First-principles data

B3 TiC; LDA; density 3.951 g/cm³; mean distance to the nearest neighbour 2.014 Å; lattice constant a 4.652 Å; mean distance from the Ti site to its 4 nearest neighbours 2.014 Å; vs measured: TiC (Fm-3m): density = 4.92 g/cm³ (298 K)
phenacite-type Ge3N4, initial space group P63/m; PBEsol; density 5.247 g/cm³; mean distance to the nearest neighbour 1.837 Å; lattice constant a 8.057 Å; lattice constant c 3.084 Å; shortest distance from Ge to another atom 1.835 Å; vs measured: a = 8.038, c = 3.074 Å (powder); Ge3N4 (phase not stated): density = 5.2 g/cm³
ordered Ta0.25Nb0.75Se2 [No. 10]; PBE+D3(BJ); density 7.085 g/cm³; mean distance to the nearest neighbour 2.595 Å; lattice constant a 5.912 Å; lattice constant b 3.419 Å; lattice constant c 12.81 Å; β of the conventional cell 98.93 °
NiCoCu4Al6 [P2/m]; PBEsol; density 5.678 g/cm³; mean distance to the nearest neighbour 2.470 Å; lattice constant a 4.790 Å; lattice constant b 4.732 Å; lattice constant c 6.888 Å; β of the conventional cell 90.39 °
Pt3Pd2 [No. 139]; PBE; density 17.13 g/cm³; mean distance to the nearest neighbour 2.793 Å; lattice constant a 2.801 Å; lattice constant c 19.71 Å; mean distance from the Pt site to its 12 nearest neighbours 2.798 Å
CuThNaS3 [No. 63]; r2SCAN; density 5.056 g/cm³; mean distance to the nearest neighbour 2.512 Å; lattice constant a 4.024 Å; lattice constant b 12.77 Å; lattice constant c 10.61 Å; mean distance from the Na site to its 6 nearest neighbours 3.055 Å
Co2PtNi [Cmmm]; PBEsol; density 13.10 g/cm³; mean distance to the nearest neighbour 2.524 Å; lattice constant a 5.048 Å; lattice constant b 7.231 Å; lattice constant c 2.581 Å; mean distance from the Pt site to its 12 nearest neighbours 2.554 Å
ordered CdS0.5Se0.5 [No. 123]; PBE; density 6.248 g/cm³; mean distance to the nearest neighbour 2.815 Å; lattice constant a 3.981 Å; lattice constant c 5.631 Å; mean distance from the Cd site to its 6 nearest neighbours 2.815 Å
TiSnS4 [P-3m1]; PBE+D3(BJ); density 3.995 g/cm³; mean distance to the nearest neighbour 2.497 Å; lattice constant a 3.531 Å; lattice constant c 11.35 Å; mean distance from the Ti site to its 6 nearest neighbours 2.449 Å
Sr2HfZrO6 [Fm-3m]; r2SCAN; density 6.363 g/cm³; mean distance to the nearest neighbour 2.233 Å; lattice constant a 8.265 Å; mean distance from the Zr site to its 6 nearest neighbours 2.073 Å
NaLaTa2O6 [P4/mmm]; PBEsol; density 8.053 g/cm³; mean distance to the nearest neighbour 2.153 Å; lattice constant a 4.005 Å; lattice constant c 7.969 Å; mean distance from the Na site to its 12 nearest neighbours 2.880 Å
PtCoAl2 [P4/mmm]; PBEsol; density 9.960 g/cm³; mean distance to the nearest neighbour 2.522 Å; lattice constant a 2.968 Å; lattice constant c 5.829 Å; mean distance from the Pt site to its 8 nearest neighbours 2.628 Å
NbHfSrPbO6 [No. 216], -1% biaxial strain parallel to (001); PBEsol; density 8.306 g/cm³; mean distance to the nearest neighbour 2.169 Å; shortest distance from Hf to its first shell of neighbours 2.039 Å; longest distance from Hf to its first shell of neighbours 2.071 Å; strain normal to the (001) plane 0.549 %
CSi7 [No. 38]; r2SCAN; density 2.485 g/cm³; mean distance to the nearest neighbour 2.143 Å; lattice constant a 3.646 Å; lattice constant b 7.356 Å; lattice constant c 10.39 Å; mean distance from the C site to its 4 nearest neighbours 2.064 Å
L12 NiFe3, uniaxial strain ε = -1% along [001]; PBEsol; density 8.936 g/cm³; mean distance to the nearest neighbour 2.453 Å; shortest distance from Ni to its first shell of neighbours 2.453 Å; longest distance from Ni to its first shell of neighbours 2.470 Å; mean transverse strain 0.396 %
Co6FeMn [No. 123]; PBE; density 8.676 g/cm³; mean distance to the nearest neighbour 2.495 Å; lattice constant a 3.541 Å; lattice constant c 7.088 Å; mean distance from the Co site to its 12 nearest neighbours 2.505 Å